Simulation summary

DFT-PBE run on YScIn2N4 [Cm] finished: ΔE_f = -0.73 eV per atom
DFT-PBE run on HfZrGeSiO8 [P2], 2:2 superlattice finished: reciprocal of the direction-averaged inverse hole effective mass = 1.552 m0
DFT-PBEsol run on NiC [Cmcm] finished: ΔE_f = 0.54 eV per atom
rev-vdW-DF2 run on MoS2, 2D form, bilayer, parallel stacking, S over S finished: ionization potential = 5.90 eV
DFT-PBE run on ordered AlSb0.5As0.5 [P-4m2], 4:4 superlattice finished: ΔE_f = -0.30 eV per atom
DFT-PBE run on Cd2Hg2S3Se [Amm2], 1 + 1 superlattice finished: ΔE_f = -0.38 eV per atom
MACE-MPA-0 (machine-learned potential) run on InScGaAlO6 [R3], 1:1 superlattice finished: ΔE_f = -2.60 eV per atom
DFT (LDA) run on ZrSSe, 2D form finished: calculated energy band gap = 0.50 eV
r²SCAN+D3(BJ) run on PbHgTe2, sheet finished: ΔE_f = -0.08 eV per atom
PET-MAD-S 1.6 (machine-learned potential) run on C15 MgZn2 finished: ΔE_f = -0.17 eV per atom; vs experimental value: MgZn2 (ε): formation enthalpy -32.7 kJ/mol, or -0.113 eV/atom
DFT-PBEsol run on CoNiCu [P3m1] finished: density of states N(E) averaged over approximately E_F ± 0.4 eV = 1.070 states/eV per atom, near-E_F spin polarization = -62.03 %, largest atomic spin magnetic moment = 1.570 μB
DFT (LDA) run on MoSTe, sheet (remark: doubtful) finished: ionization potential = 5.98 eV
MACE-MPA-0 (machine-learned potential) run on Ag2AlInTe4 [I-4], 1:1 superlattice finished: cell volume per atom = 33.3 Å^3/atom
PET-MAD-S 1.6 (machine-learned potential) run on V2GaP [P6_3/mmc] finished: compression modulus = 138 GPa
DFT (r2SCAN) run on Ru4Zn2SnGe [P4/mmm], 2 + 2 superlattice finished: ΔE_f = -0.04 eV per atom
LDA (VWN) run on MoVTeSSe2 [P3m1], 1:1 superlattice finished: density of states N(E) averaged over approximately E_F ± 0.4 eV = 0.422 states/eV per atom, near-E_F spin polarization = -11.62 %, largest atomic spin magnetic moment = 0.494 μB
PBE+D3(BJ) run on NbMoSe2S2 [Pm], 2:2 superlattice finished: density of states N(E) averaged over approximately E_F ± 0.4 eV = 0.454 states/eV per atom
RPBE run on Cd4BiAsCl2 [P3m1], 1:1 superlattice finished: density of states N(E) averaged over approximately E_F ± 0.4 eV = 0.172 states/eV per atom
PET-OMAD-S (machine-learned potential) run on Ga3PAsSb [P3m1] finished: cell volume per atom = 23.6 Å^3/atom
PET-OMat-S (machine-learned potential) run on rock salt HfN finished: cell volume per atom = 11.6 Å^3/atom; vs experimental value: volume 11.53 Å³/atom (diffraction)
DFT-PBEsol run on ordered CaTe0.5Se0.5 [P4/nmm], 4:4 superlattice finished: reciprocal of the direction-averaged inverse hole effective mass = 0.367 m0
rev-vdW-DF2 run on PdBrCl [Cc], 1:1 superlattice finished: electron band mass = 0.65 m0
DFT-PBEsol run on CuAuAgIn [P4/mmm], 1:1 superlattice finished: cell volume per atom = 16.5 Å^3/atom
DFT-PBEsol run on GeSi2C3 [P63mc] finished: ΔE_f = -0.03 eV per atom
DFT (r2SCAN) run on TaNbRe2 [C2/m] finished: ΔE_f = -0.23 eV per atom
DFT-PBE run on CrB-type NiB finished: density of states N(E) averaged over approximately E_F ± 0.4 eV = 0.311 states/eV per atom
DFT (r2SCAN) run on FePt2Ni [P4/mmm] (remark: doubtful: it includes the strain energy of another functional's geometry) finished: ΔE_f = -0.30 eV per atom
r²SCAN+rVV10 run on InTe, 2D form (remark: doubtful: it includes the strain energy of another functional's geometry) finished: ΔE_f = -0.38 eV per atom
PET-OMat-S (machine-learned potential) run on CaLaPbSn5 [Pmmm], 2:2 superlattice finished: cell volume per atom = 28.1 Å^3/atom
rev-vdW-DF2 run on SrPbPI, 2D form, 2L, θ = 180°, Pb atop Sr (remark: doubtful) finished: workfunction = 6.16 eV
DFT (LDA) run on 4H-ZnSe [P6_3mc] finished: electron band mass = 0.09 m0; vs experimental value: ZnSe (zincblende, F-43m): electron mass 0.14 m_e
LDA (VWN) run on InS, 2D form, 180°-twisted bilayer with S in the hollow position finished: calculated energy band gap = 1.15 eV